Simulation summary

BaZr₂O₅ (C2/m) | rigid-ion Morse (force field) | volume: 15.3 Å³/atom
MoSeTe (P6₃mc), (0001)-plane biaxial strain: -0.5% | PBE+D3(BJ) | volume: 21.6 Å³/atom
BaSrPt₁₀ (P6/mmm), (0001)-plane biaxial strain: -2% | PET-MAD-S 1.6 (machine-learned potential) | volume: 18.5 Å³/atom
siderite (iron carbonate) (R3̄c), (112̄0)-plane biaxial strain: -1% | SevenNet-0 (machine-learned potential) | volume: 10.1 Å³/atom; vs experiment: unstrained FeCO3 (R-3c): volume = 9.75 Å³/atom (diffraction)
PtAl₄ (C2/m), at p = 10 GPa | LDA | volume: 14.0 Å³/atom
AuZnGaAs₂ (P2/m) | LDA | volume: 18.8 Å³/atom
Cd₃Zn₂Se₅ (R3m), (112̄0)-plane biaxial strain: +1% | Stillinger-Weber (force field) | volume: 25.9 Å³/atom
Ba₃Ti₂SnO₉ (Cmmm), at p = 5 GPa | CHGNet 0.3.0+D3(BJ) (machine-learned potential) | volume: 13.0 Å³/atom
wurtzite magnesium telluride | r2SCAN+D3(BJ) | volume: 33.1 Å³/atom; vs experiment: volume = 32.42 Å³/atom (diffraction)
theta-tantalum nitride (P6̄m2), (0001)-plane biaxial strain: +1.2% | PBE | volume: 11.2 Å³/atom; vs experiment: unstrained TaN (P-6m2): volume = 10.78 Å³/atom (diffraction)
SnGeSSe (P3m1) | revTPSS | volume: 23.9 Å³/atom
Hf₃ZrO₈ (Amm2) | PET-OMAD-S (machine-learned potential) | volume: 10.9 Å³/atom
In3Al4P3As4 (R3m), -0.8% biaxial strain in the (0001) plane | PBEsol | volume: 23.7 Å³/atom
NiSi₂ (nickel disilicide) (I4/mcm) | PET-OMat-S (machine-learned potential) | volume: 12.5 Å³/atom; vs experiment: NiSi2 (Fm-3m): volume = 13.17 Å³/atom (diffraction)
CsKF₂ (P4/mmm) | PBEsol | volume: 23.3 Å³/atom
rock-salt yttrium nitride | RPBE | volume: 15.1 Å³/atom; vs experiment: volume = 14.50 Å³/atom (diffraction)
In4Se3S (P3m1) | PET-OMat-S+D3(BJ) (machine-learned potential) | volume: 28.5 Å³/atom
SrCaO₂ (P4/mmm) | PBEsol | volume: 15.3 Å³/atom
Pt3Cd3Sn2 (Pm) | PBEsol | volume: 19.2 Å³/atom
HfSn₃O₈ (Cmmm), at p = 3 GPa | r2SCAN | volume: 10.7 Å³/atom
LaBi2FeO6 (R3) | PBEsol | volume: 14.7 Å³/atom
Zn4Te3S (P-43m), -0.8% biaxial strain in the (001) plane | PBE+D3(BJ) | volume: 26.0 Å³/atom
MnCoNi₄Al₄ (P4mm), (001)-plane biaxial strain: +3% | PBE | volume: 12.3 Å³/atom
Sn₂GeSeTe₂ (P3m1) | SevenNet-0 (machine-learned potential) | volume: 30.2 Å³/atom